Within DFT-PBEsol, Pb2ZrTiO6 (P4/mmm) is found to have a mean atomic volume of 13.1 Å³/atom.
Within DFT (LDA), Co3Au (No. 221) is found to have a total magnetic moment per atom of 1.22 Bohr magnetons per atom.
Within SCAN, Ti3O5 (C2/m) (+0.5% biaxial strain in the (100) plane) is found to have a near-Fermi-level density of states (DOS, window half-width ≈ 0.4 eV) of 0.392 states/eV per atom.
Within DFT-PBEsol, Au4In7Sb (Amm2) is found to have a near-Fermi-level density of states (DOS, window half-width ≈ 0.4 eV) of 0.323 states/eV per atom.
Within DFT-r2SCAN, SnMgGe2N4 (Cm) is found to have a density of 5.318 g/cm^3, a nearest-neighbor distance averaged over all atoms of 1.909 angstrom, a lattice parameter a of 8.958 angstrom, a b-axis length of 5.598 angstrom, a lattice parameter c of 5.120 angstrom and a lattice parameter β (conventional cell) of 123.1 °.
Th2CeO6 (No. 71) was studied in DFT-PBEsol, where its mean atomic volume equals 13.9 Å³/atom.
GaAlO3 (No. 161) was studied in AM05, where its mean atomic volume equals 9.2 Å³/atom.
Within DFT-HSE06, an isolated sheet of antimony(III) telluride (both in-plane lattice constants changed by -1.5%) is found to have an E_vac − E_VBM of 4.88 eV.
TaVCSi (No. 160) was studied in TPSS, where its near-Fermi-level density of states (DOS, window half-width ≈ 0.2 eV) equals 0.898 states/eV per atom.
Pd2PBr (No. 187) was studied in rev-vdW-DF2 (remark: doubtful), where its lattice parameter c equals 17.91 angstrom.
Experiment gives Mg0.5Zn0.5O (alloy, P63mc) a band gap of 4.5 eV (film). Within WC, ordered Mg0.5Zn0.5O (No. 115) is found to have a theoretical minimum direct band gap of 1.901 eV.
NbCo (No. 221) was studied in rSCAN, where its near-Fermi-level density of states (DOS, window half-width ≈ 0.4 eV) equals 0.566 states/eV per atom and its largest local spin magnetic moment μ_spin equals 1.574 Bohr magnetons.
Within DFT-PBE, Nb2CN (C2/m) (-3% biaxial strain in the (001) plane) is found to have a near-Fermi-level density of states (DOS, window half-width ≈ 0.4 eV) of 0.410 states/eV per atom, a total energy per atom referenced to zero strain of 39.96 meV atom⁻¹ and a half-trace of the in-plane stress tensor (compression negative) of -20.49 GPa.
In the lab, Bi2S3 (Pnma) shows a volume of 25.36 Å³/atom (diffraction). Within PET-MAD-S 1.6+D3(BJ) (machine-learned potential), bismuth(III) sulfide (No. 62) is found to have a mean atomic volume of 25.0 Å³/atom.
Experimentally, CdO (Fm-3m) has a Debye temperature of 255 K (NaCl structure, diffraction, divalent-ion scattering factors, X-ray Debye-Waller factors). CdO (Fm-3m) was studied in DFT-PBE, where its G_VRH equals 44.60 GPa, its VRH Young's modulus equals 119.7 GPa, its VRH Poisson's ratio equals 0.342, its aggregate compressional wave velocity VP equals 4.877 km s⁻¹, its speed of sound (shear waves, polycrystal) equals 2.392 km s⁻¹ and its Debye temperature from elastic wave velocities equals 334.4 K.
ordered W0.5Mo0.5SSe (No. 187) (-3% equibiaxial strain in (0001)) was studied in PBE+D3(BJ), where its lattice parameter a equals 3.116 angstrom, its lattice parameter c equals 12.54 angstrom, its density equals 7.904 g/cm^3, its nearest-neighbor distance averaged over all atoms equals 2.451 angstrom, its shortest S–neighbor distance in the first coordination shell equals 2.393 angstrom and its longest S–neighbour distance in the first coordination sphere equals 2.393 angstrom.